Simulation summary

Within r²SCAN, RuIrGe2 (space group Pmc21) is found to have an average volume per atom of 14.9 Å3/atom.
Within MS-B86bl, CaCr2As2 (space group P-3m1) (remark: not the ground state) is found to have an average volume per atom of 22.0 Å3/atom.
HgP2 (space group P63/mmc) was studied in HSE06+D3(BJ), where its calculated bandgap equals 0.18 eV.
Zr2SbS (space group R3m) was studied in PBEsol, where its lowest optical-branch frequency at the BZ center (negative for an imaginary mode) equals 144.6 cm^-1, its 300 K lattice-scattering resistivity in the basal plane equals 30.04 μΩ-cm, its c-axis electron-phonon resistivity at room temperature equals 30.50 μΩ-cm, its electron-phonon coupling parameter equals 0.583 and its mean free path of electrons at room temperature equals 4.566 nm.
K2AlGaS4 (space group C2) was studied in PBEsol+SOC, where its average electron effective mass equals 0.34 m_0.
La2Ru3Pt (space group R-3m) was studied in HSE06, where its electronic DOS in a window of about ±0.2 eV centered on the Fermi energy equals 0.387 states/eV per atom.
Measurements on SiC (3C (zinc blende), F-43m) find a highest zone-centre phonon of 797.5 cm⁻¹ (292 K, FTIR reflectance). silicon carbide (SiC) (space group Imm2) was studied in r²SCAN (remark: without LO-TO splitting), where its highest-frequency Γ mode without LO–TO splitting equals 909 cm^-1.
Zr3ScAg4Ga4 (space group C2/m) was studied in r²SCAN, where its heat of formation equals -0.37 eV/atom.
Ag2TeF6 (space group P-31m) was studied in HSE06, where its average volume per atom equals 16.9 Å3/atom.
Within r2SCAN+D3(BJ), Cs3TaO2S2 (space group Imm2) (at 2 GPa) (remark: without LO-TO splitting) is found to have a highest-frequency Γ mode without LO–TO splitting of 859 cm^-1.
Co2PdPt5 (space group I4/mmm) (uniaxial [001] strain of -1.2%) was studied in AM05, where its net spin moment equals 0.73 μ_B/atom.
Within PBEsol+D3(BJ), cubic strontium chloride (uniaxial [110] strain of -1.6%) is found to have a strain energy of 0.809 meV atom⁻¹ and an applied uniaxial stress (σ > 0 for tension) of -0.553 GPa.
Within r²SCAN, CdZn2SSe2 (space group Cm) (+3% uniaxial strain along [100]) is found to have an a-axis length of 13.84 angstrom, a length of lattice vector b of 4.007 angstrom, a cell parameter along the c axis of 5.691 angstrom, a mass per unit volume of 5.049 g/cc, a mean nearest-neighbour distance of 2.431 angstrom and a minimum first-shell distance around Cd of 2.562 angstrom.
Within SOGGA11, SrMgPtGe2 (space group I-4m2) is found to have a heat of formation of -0.74 eV/atom.
Within optB88-vdW, tantalum disilicide (TaSi2) (space group Fddd) (strained +6.75% in shear between [100] and [001]) is found to have an electronic DOS in a window of about ±0.2 eV centered on the Fermi energy of 0.294 states/eV per atom.
Within PBEsol, MgHg3SeTe2S (space group Pm) is found to have a lowest optical-branch frequency at the BZ center (negative for an imaginary mode) of 16.25 cm^-1.
CsRbAg2BrCl3 (space group Cm) was studied in PET-MAD-S 1.6 (machine-learned potential) (remark: without LO-TO splitting), where its highest-frequency Γ mode without LO–TO splitting equals 215 cm^-1.
Within LDA, Ca2ScAg3 (space group P4/mmm) is found to have an electronic DOS in a window of about ±0.4 eV centered on the Fermi energy of 0.751 states/eV per atom.
Within HSE06, Ba2SeH2 (space group I4/mmm) (+1% biaxial strain in the (100) plane) is found to have a calculated bandgap of 2.87 eV.
V5Ni (space group P2/m) was studied in BEEF-vdW, where its electronic DOS in a window of about ±0.4 eV centered on the Fermi energy equals 1.331 states/eV per atom.
Within r2SCAN+D3(BJ)-ATM, Ag2SeI4 (space group I4/m) is found to have a lowest optical-branch frequency at the BZ center (negative for an imaginary mode) of 33.24 cm^-1, a mean electronic dielectric constant ε∞ of 6.746 and a direction-averaged n(0) of 2.597.
CsPbBiF6 (space group P312) was studied in PET-MAD-S 1.6 (machine-learned potential), where its bulk elastic modulus equals 18 GPa.
Within PBEsol, HfNbCu (space group P4/nmm) (remark: without LO-TO splitting) is found to have a highest-frequency Γ mode without LO–TO splitting of 223 cm^-1.
AuCd2InS4 (space group I-42m) was studied in HSE06, where its heat of formation equals -0.58 eV/atom.
ScZnGaSi (space group Pmmm) was studied in MACE-MPA-0 (machine-learned potential), where its Voigt–Reuss–Hill shear modulus equals 50.02 GPa, its polycrystalline Young's modulus (Hill) equals 126.1 GPa, its ν (Hill average) equals 0.260, its vL (polycrystal) equals 5.405 km s⁻¹, its aggregate shear-wave velocity VS equals 3.077 km s⁻¹ and its θD from elastic constants equals 401.1 K.
Within r²SCAN, Li6AsO5I (space group F-43m) is found to have a heat of formation of -1.95 eV/atom.
Zr6PtCu (space group Pm-3) was studied in r2SCAN+SOC, where its electronic DOS in a window of about ±0.2 eV centered on the Fermi energy equals 1.147 states/eV per atom.
ordered TiS1.5Te0.5 (space group P3m1) was studied in r2SCAN+D3(BJ), where its lowest optical-branch frequency at the BZ center (negative for an imaginary mode) equals 32.75 cm^-1.
Within r2SCAN+SOC, LaZnSi (space group P-6m2) is found to have an electronic DOS in a window of about ±0.4 eV centered on the Fermi energy of 0.604 states/eV per atom.
Within PBEsol, Na3Ba2CaP2Sb (space group Amm2) (remark: doubtful) is found to have a static εr of 24.7.
Within PBEsol, Tl2NaIrF6 (space group Fm-3m) is found to have a Voigt–Reuss–Hill shear modulus of 17.08 GPa, a polycrystalline Young's modulus (Hill) of 46.07 GPa, an elastic constant C11 of 95.40 GPa, an elastic constant C12 of 28.37 GPa and an elastic constant C44 of 10.49 GPa.
ordered In2.5Ga0.5S4 (space group I-4) (at 8 GPa) was studied in r2SCAN+SOC, where its average volume per atom equals 19.3 Å3/atom.